Compound	Symmetry	Theory	Remark	Result	lab value
LiMnMo2ReO11	P3	r2SCAN+U	-	largest atomic moment 4.17 μB; magnetisation 0.00 T; lead of parallel spins over the best other order -4 meV per magnetic atom	-
Co2FeGa	Pm-3m	PBE	-	largest atomic moment 2.82 μB; magnetisation 1.24 T; size of the spin polarisation at Fermi level 81 %; lead of parallel spins over the best other order 101 meV per magnetic atom	Co2FeGa (Fm-3m): saturation moment per atom = 1.29 μB
CaNi5	P6/mmm	r²SCAN	-	largest atomic moment 0.62 μB; magnetisation 0.37 T; size of the spin polarisation at Fermi level 68 %; lead of parallel spins over the best other order 30 meV per magnetic atom	-
CuCrO2	R-3m	r2SCAN+U	-	largest atomic moment 2.44 μB; magnetisation 0.00 T; lead of parallel spins over the best other order -6 meV per magnetic atom	ordered moment = 2.8 μB (single crystal, for Cr, 5 K, neutron diffraction)
EuICl	P4/nmm	r2SCAN+rVV10	-	largest atomic moment 6.89 μB; magnetisation 0.90 T; lead of parallel spins over the best other order 1 meV per magnetic atom	-
LiCrMoCl7	Pc	r²SCAN	-	largest atomic moment 2.68 μB; magnetisation 0.13 T; lead of parallel spins over the best other order -68 meV per magnetic atom	-
NpPt2Ge2	P21/c	PBEsol	-	largest atomic moment 3.59 μB; magnetisation 0.00 T; size of the spin polarisation at Fermi level 0.0 %; lead of parallel spins over the best other order -35 meV per magnetic atom	-
FeTa2VO8	P2	r2SCAN+U	-	largest atomic moment 4.01 μB; magnetisation 0.00 T; lead of parallel spins over the best other order -14 meV per magnetic atom	-
Li3SrOsN3	R-3	r²SCAN	-	largest atomic moment 0.37 μB; magnetisation 0.00 T; lead of parallel spins over the best other order -18 meV per magnetic atom	-
TaNbS4	P-6m2	r2SCAN+rVV10	-	largest atomic moment 0.45 μB; magnetisation 0.08 T; size of the spin polarisation at Fermi level 26 %; lead of parallel spins over the best other order -7.5 meV per magnetic atom	-
AgPdF3	R-3c	r²SCAN	-	largest atomic moment 1.29 μB; magnetisation 0.00 T; lead of parallel spins over the best other order -183 meV per magnetic atom	-
ReP2O7	Pnnm	r²SCAN	-	largest atomic moment 1.41 μB; magnetisation 0.00 T; lead of parallel spins over the best other order -47 meV per magnetic atom	-
Cr2AsO6	P42/mnm	r²SCAN	-	largest atomic moment 2.10 μB; magnetisation 0.69 T; size of the spin polarisation at Fermi level 100 %; lead of parallel spins over the best other order 16.8 meV per magnetic atom	-
YZr3Co8In4	Pm-3m	r²SCAN	-	largest atomic moment 1.47 μB; magnetisation 0.00 T; size of the spin polarisation at Fermi level 0.0 %; lead of parallel spins over the best other order -157 meV per magnetic atom	-
LaFe3(BO3)4	R32	PBE	-	largest atomic moment 3.77 μB; magnetisation 0.00 T; lead of parallel spins over the best other order -71 meV per magnetic atom	-
MnMoBr6	R-3	r2SCAN+U+rVV10	-	largest atomic moment 4.50 μB; magnetisation 0.38 T; size of the spin polarisation at Fermi level 100 %; lead of parallel spins over the best other order 12 meV per magnetic atom	-
Sr2FeRuO6	P4/mmm	r²SCAN	-	largest atomic moment 3.51 μB; magnetisation 0.00 T; size of the spin polarisation at Fermi level 0.0 %; lead of parallel spins over the best other order -8 meV per magnetic atom	-
KRuIrO6	P312	r²SCAN	-	largest atomic moment 1.16 μB; magnetisation 0.00 T	-
CoThI5Br	P-1	r2SCAN+U	-	largest atomic moment 2.65 μB; magnetisation 0.00 T; lead of parallel spins over the best other order -1 meV per magnetic atom	-
RbCu2F7	Cmmm	r²SCAN	-	largest atomic moment 1.09 μB; magnetisation 0.00 T; lead of parallel spins over the best other order -302 meV per magnetic atom	-
BaMn2OS2	P4/mmm	r2SCAN+rVV10	-	largest atomic moment 3.87 μB; magnetisation 0.00 T; lead of parallel spins over the best other order -197 meV per magnetic atom	-
Na2CuCl2F2	I4/mmm	r2SCAN+rVV10	the magnetic order is undecided	largest atomic moment 0.70 μB; magnetisation 0.10 T; size of the spin polarisation at Fermi level 100 %; lead of parallel spins over the best other order 0.0 meV per magnetic atom	-
Ni2CrF6	P42/mnm	r2SCAN+U	-	largest atomic moment 3.16 μB; magnetisation 0.00 T; lead of parallel spins over the best other order -22 meV per magnetic atom	-
Cu3NiS4	I-42m	r²SCAN	the magnetic order is undecided	largest atomic moment 1.04 μB; magnetisation 0.13 T; size of the spin polarisation at Fermi level 7 %; lead of parallel spins over the best other order 4 meV per magnetic atom	-